First-principles data

Q: What does MACE-MPA-0 (machine-learned potential) give for InCu7O4 [C2/m] (ε_biax = -2% in the (001) plane)?
A: The wavenumber of the lowest-lying optical phonon at the Brillouin zone centre (negative if imaginary) is 35.29 cm⁻¹.

Q: What does PET-OMat-S (machine-learned potential) give for Co3RhAl4 [Im-3m]?
A: The ΔHf is -0.7 eV/atom.

Q: What does PBE+U give for MgCo2O4 [Fd-3m]?
A: The ΔHf is -1.9 eV/atom.

Q: What does PBE give for ZrMoN2 [R-3m] ([0001], [11-20] shear strain component = +4.5%)?
A: The mean nearest-neighbour distance is 2.186 Å, the smallest first-neighbour distance of zirconium is 2.202 Å and the longest Zr–X distance (X = first-shell neighbor) is 2.274 Å.

Q: What does PBEsol give for Sn2GeSi3N8 [Pm]?
A: The electron band mass is 0.32 m_0.

Q: What does HSE06@PBE give for a freestanding sheet of ZrSnS4 (+2.4% in-plane uniaxial strain perpendicular to the shortest lattice vector)?
A: The calculated band gap Eg is 1.1 eV.

Q: What does PBE+U give for AgNiAlF6 [P321]?
A: The average volume per atom is 13 Å^3/atom.

Q: What does PBE give for cubic BaZrO3 (+2% biaxial strain in (110), no Poisson relaxation)?
A: The calculated direct band gap is 3.229 eV.
In experiments on unstrained BaZrO3 (cubic perovskite, Pm-3m), the smallest direct gap is 4.86 eV (UV-visible transmittance).